Formula	Symmetry	System	experimental value	Theory	Result
germyl chloride	Cmc2_1	at 6 GPa	-	DFT-LDA	frequency of the lowest Γ-point optical mode (negative values denote imaginary frequencies) 61.01 1/cm
Cd2ZrO4	Pbam	-	-	DFT (PBEsol)	conduction-band effective mass 0.26 m_e
BaAu2AgZn2	P-3m1	-	-	DFT (PBEsol)	single-crystal elastic constant C33 88.00 GPa; single-crystal elastic constant C44 24.61 GPa; orientationally averaged unscreened plasma frequency 4.774 eV; ħω_p,ab 5.492 eV; bare c-axis plasma frequency ω_p,c 2.838 eV; orientation-averaged ρλ product 18.13 10⁻¹⁶ Ω m²
A15 Nb3Au	-	-1.5% biaxial strain in the (111) plane	unstrained Nb3Au (Pm-3n): volume = 17.66 Å³/atom (diffraction)	HISS	volume 17 Å³/atom